Computed values

Crystal & Space group & Case & Method & Remark & Result & observed \\
\hline
Cr$_3$FeS$_8$ & No. 148 & - & GGA-PBEsol & - & volume 14.2 Å^3/atom & - \\
Mg4ZnO5 & I4/mmm & - & rigid-ion Morse (force field) & - & compression modulus 172 GPa & - \\
AsLiO$_2$ & No. 166 & - & GGA-PBE & - & volume 10.9 Å^3/atom & - \\
Ge$_5$N$_8$Si & No. 9 & -0.8% biaxial strain in the (001) plane & GGA-PBEsol & - & strain energy 1.762 meV per atom; average in-plane stress (tensile positive) -2.948 GPa & - \\
Hf3CN2 & C2/m & -1% biaxial strain in the (001) plane & AM05 & - & average DOS within approximately ±0.4 eV of the Fermi level 0.243 states/eV per atom; strain energy 4.632 meV per atom; average in-plane stress (tensile positive) -6.677 GPa & - \\
MnSb$_2$W & No. 164 & on the lattice of VWSb2 & GGA-PBE & - & mean nearest-neighbour (NN) spacing 2.753 Å; mean distance between the manganese site and the 8 closest atoms 2.790 Å & - \\
TiSiC2 & P3m1 & - & r2SCAN+rVV10 & - & volume 11.6 Å^3/atom & - \\
O$_5$Pb$_2$Te & No. 15 & - & MACE-MPA-0 (machine-learned potential) & - & volume 15.7 Å^3/atom & volume = 14.66 Å³/atom (diffraction) \\
Co$_3$CuTaW & No. 160 & - & DFT-LDA & - & volume 11.9 Å^3/atom & - \\
monoclinic O$_2$Zr & - & - & GGA-PBEsol & doubtful & m$_h$* (harmonic average over directions) 2.707 m0 & - \\
Si4C3Ge & Pmm2 & at 2 GPa & MS2 & - & average DOS within approximately ±0.2 eV of the Fermi level 0.109 states/eV per atom & - \\
Ag$_2$KPS$_4$ & No. 121 & +2% biaxial strain in the (100) plane & GGA-PBEsol & - & c 8.444 Å; density 3.858 g/cm³; mean nearest-neighbour (NN) spacing 2.308 Å; minimum first-shell coordination distance d$_{min}$ of Ag 2.515 Å; longest Ag–neighbour distance in the first coordination sphere 2.593 Å; lattice strain Δd/d$_0$ of the (100) planes -2.165 % & unstrained Ag2KPS4 (I-42m): a = 6.598, c = 8.155 Å (single crystal, 293 K, single-crystal X-ray diffraction) \\
Br$_4$CaSr & No. 129 & - & r2SCAN+rVV10 & - & m$_h$* (harmonic average over directions) 1.399 m0 & - \\
HfO$_4$Si & No. 141 & +3% shear strain between [110] and [001] & GGA-PBEsol & - & strain energy 3.350 meV per atom; shear stress 3.370 GPa & - \\
MgPbSSe & No. 160 & - & PET-MAD-S 1.6 (machine-learned potential) & - & ΔH$_f$ -1.09 eV atom⁻¹ & - \\
wurtzite AlAs & No. 186 & -0.75% uniaxial strain along [1-100] & DFT-LDA & - & volume 22.4 Å^3/atom & unstrained AlAs (F-43m): volume = 22.67 Å³/atom (diffraction) \\
wurtzite InP & - & -1.6% uniaxial strain along [1-100] & GGA-PBE & - & computed bandgap 0.38 eV & InP (P63mc): band gap = 1.42 eV (nanostructure, 300 K, photoluminescence) \\
GeSi$_3$ & No. 115 & - & GGA-PBE & - & volume 21.3 Å^3/atom & - \\
Si$_7$Sn & No. 6 & -1% biaxial strain in the (001) plane & PET-MAD-S 1.6 (machine-learned potential) & - & strain energy 1.838 meV per atom; average in-plane stress (tensile positive) -1.371 GPa & - \\
Cl$_4$Ti & No. 13 & - & PBE+D3(BJ) & - & density 2.541 g/cm³; mean nearest-neighbour (NN) spacing 2.256 Å; lattice constant a 6.107 Å; b 7.216 Å; c 5.911 Å; β angle of the conventional unit cell 107.8 degrees & Cl4Ti (phase not stated): density = 2.06 g/cm³ \\
Ge$_5$SnV$_4$ & No. 44 & - & PET-OMat-S (machine-learned potential) & without LO-TO splitting & maximum zone-center phonon frequency (no LO-TO splitting) 299 cm^-1 & - \\
Na$_2$NbO$_6$Ta & No. 146 & -0.5% uniaxial strain along [0001] & GGA-PBE & doubtful & m$_h$* (harmonic average over directions) 3.579 m0 & - \\
Cr2GaC MAX phase & P63/mmc & +1.5% uniaxial strain along [1-100] & PW91 & - & average DOS within approximately ±0.2 eV of the Fermi level 0.852 states/eV per atom & - \\
InLiO & No. 111 & - & MACE-MPA-0 (machine-learned potential) & - & frequency of the lowest Γ-point optical mode (negative values denote imaginary frequencies) -218.9 cm^-1 & - \\